Simulation summary

InBPAs (space group P3m1, No. 156) by PBEsol+D3(BJ) -> density of states N(E) averaged over approximately EF ± 0.2 eV 0.083 states/eV per atom
Ge3S5Se, 2D slab by DFT (PBE) (remark: doubtful) -> conduction band minimum below the vacuum level 5.79 eV
ordered Mg0.5Zn0.5O(10-10) surface (space group R-3m, No. 166), 4.4 Å film by HSE06@PBE -> computed band gap 2.52 eV; vs expt.: Mg0.5Zn0.5O (alloy, P63mc): band gap = 4.5 eV (film)
ordered Ga0.5Al0.5N (space group P3m1, No. 156), manganese-for-aluminum substitution (Mn_Al) (site 2 of 3), 1 in 12 by DFT (PBEsol) -> net μ_spin per cell 3.994 μB, highest spin moment of any atom 3.436 μB
Nb2WCN2 (space group P3m1), neutral Nb vacancy (next to 3 C and 3 N), 24-atom cell, from the pure elements by DFT (PBE) -> defect formation enthalpy ΔHf 4.09 eV
NiCoTiSi6 (space group I4mm, No. 107) by PET-OMat-S (machine-learned potential) -> arithmetic mean of the Voigt and Reuss shear moduli 69.87 GPa, E_Hill 179.4 GPa, stiffness matrix element C11 208.9 GPa, stiffness matrix element C12 78.34 GPa, stiffness matrix element C13 115.6 GPa, stiffness matrix element C33 214.0 GPa
ScInN2 (space group P4/mmm), (110) surface, 4.6 Å film by DFT-LDA -> conduction band minimum below the vacuum level 3.94 eV
MgMoO4 (magnesium molybdate) (space group Cmcm, No. 63) by DFT (PBEsol) -> hole conductivity effective mass (directional harmonic mean) 1.354 m_e